{"formula": "V5MnFe4", "sg": "P4/mmm", "case": "+3% biaxial strain in the (001) plane", "xc": "DFT-PBEsol", "computed electronic band gap [eV]": 0.00}
{"formula": "Ba2PtCu", "sg": "R3m", "case": "-2.25% biaxial strain in the (0001) plane, other dimensions held", "xc": "DFT-PBEsol", "computed electronic band gap [eV]": 0.00}
{"formula": "RbLiTeBr4Cl2", "sg": "C2", "case": "on the lattice of CsLiTeBr4Cl2", "xc": "DFT-HSE06", "computed electronic band gap [eV]": 3.46}
{"formula": "BeCu2GeS4", "sg": "I-4", "case": "-1% biaxial strain in the (001) plane", "xc": "GW (G0W0 from r2SCAN)", "computed electronic band gap [eV]": 2.12}
{"formula": "YZnAl", "sg": "Imm2", "xc": "DFT-PBEsol", "computed electronic band gap [eV]": 0.00}
{"formula": "LiC2Se2", "sg": "C2/m", "xc": "GW (G0W0 from r2SCAN)", "computed electronic band gap [eV]": 1.15}
{"formula": "LaMn2Si2N", "sg": "Cmmm", "case": "+1% uniaxial strain along [100], other dimensions held", "xc": "DFT-PBEsol", "computed electronic band gap [eV]": 0.00}
{"formula": "C40 TiSi2", "sg": "P6222", "case": "+1% biaxial strain in the (10-10) plane", "xc": "r2SCAN+D3(BJ)", "computed electronic band gap [eV]": 0.00, "experimental value": "unstrained TiSi2 (face-centred orthorhombic, Fddd): band gap 0 eV (a metal, no gap)"}
{"formula": "carbon dioxide", "sg": "Pbcn", "case": "at 2 GPa", "xc": "DD-r2SCANH", "computed electronic band gap [eV]": 11.74}
{"formula": "HfTiMo2O10", "sg": "P-1", "xc": "RS-DDH", "computed electronic band gap [eV]": 4.44}
{"formula": "LaPt4CuGa2", "sg": "C2/m", "case": "-0.75% biaxial strain in the (001) plane", "xc": "DFT-PBEsol", "remark": "doubtful: it relaxed to a cell whose proportions differ from the given one's by over 8%", "computed electronic band gap [eV]": 0.00}
{"formula": "C23H11F5O2S2", "sg": "P-1", "case": "at 1 GPa", "xc": "MS0", "computed electronic band gap [eV]": 1.61}
{"formula": "CuNiPt2", "sg": "P-1", "xc": "DFT-HSE06", "computed electronic band gap [eV]": 0.00}
{"formula": "CsKH2Br4", "sg": "I422", "xc": "DFT-HSE06", "computed electronic band gap [eV]": 5.49}
{"formula": "MnCo3Pd", "sg": "Imm2", "xc": "HISS", "computed electronic band gap [eV]": 0.00}
{"formula": "SnCd2HgS4", "sg": "I-42m", "xc": "DFT-r2SCAN", "computed electronic band gap [eV]": 1.40}
{"formula": "Ba3CaHf2S8", "sg": "P-3m1", "xc": "evGW0@r2SCAN", "computed electronic band gap [eV]": 4.02}
{"formula": "TiV2CrC4", "sg": "R3m", "xc": "DFT (LDA)", "computed electronic band gap [eV]": 0.00}
{"formula": "Ca2Cu2ZnO2S2", "sg": "I4/mmm", "case": "-3% biaxial strain in the (100) plane", "xc": "DFT-HSE06", "computed electronic band gap [eV]": 2.25}
{"formula": "ilmenite-type calcium metastannate", "xc": "DFT-PBEsol", "computed electronic band gap [eV]": 3.04, "experimental value": "band gap 4.4 eV (powder, optical absorption)"}
{"formula": "CaLaIr4As4", "sg": "P4/mmm", "case": "+4.5% biaxial strain in the (001) plane", "xc": "DFT-HSE06", "computed electronic band gap [eV]": 0.00}
{"formula": "Cu2CdSnS2Se2", "sg": "P1", "case": "P1 order with 67% unlike pairs", "xc": "PBE0", "computed electronic band gap [eV]": 1.53}
{"formula": "C4H9N7", "sg": "P21/m", "case": "at 2 GPa", "xc": "HSEsol", "computed electronic band gap [eV]": 6.26}
{"formula": "Rb2PbBr4", "sg": "C2/m", "xc": "PBE0", "computed electronic band gap [eV]": 4.45}
{"formula": "alpha-molybdenum diboride", "xc": "AM05", "computed electronic band gap [eV]": 0.00, "experimental value": "band gap 0 eV (hexagonal, metallic, no gap)"}
{"formula": "CaInSb", "sg": "P63/mmc", "case": "at 2 GPa", "xc": "OFR2", "computed electronic band gap [eV]": 0.00}
{"formula": "half-Heusler YNiBi", "case": "+2% biaxial strain in the (001) plane", "xc": "DFT-PBEsol", "remark": "doubtful: the gap is so narrow that the bands may be crossed or inverted", "computed electronic band gap [eV]": 0.07}
{"formula": "MgZn2O3", "sg": "P3m1", "case": "+2.4% uniaxial strain along [11-20]", "xc": "DSH", "computed electronic band gap [eV]": 4.40, "experimental value": "MgZn2O3 (alloy, P63mc): band gap 3.99 eV (film, optical transmission)"}
{"formula": "Sb3Se3O", "sg": "P63/m", "xc": "MS2", "computed electronic band gap [eV]": 0.00}
{"formula": "Hg2SnSiAs4", "sg": "I-42m", "xc": "DFT-r2SCAN", "computed electronic band gap [eV]": 0.00}
{"formula": "NaYO2", "sg": "P63/mmc", "case": "at 10 GPa", "xc": "DFT-HSE06", "computed electronic band gap [eV]": 5.84}
{"formula": "PbHgSeTe", "sg": "P3m1", "case": "on the lattice of CdHgSeTe", "xc": "DFT-HSE06", "computed electronic band gap [eV]": 0.39}